Calculated properties

## CsCl-type MgEr
PBEsol+U results
remark: doubtful
volume per atom: 25.9 A^3/atom
experiment: volume = 26.54 Å³/atom (diffraction)

## GaAlAsSb [#160]
PBE results
formation energy from the elements: -0.27 eV per atom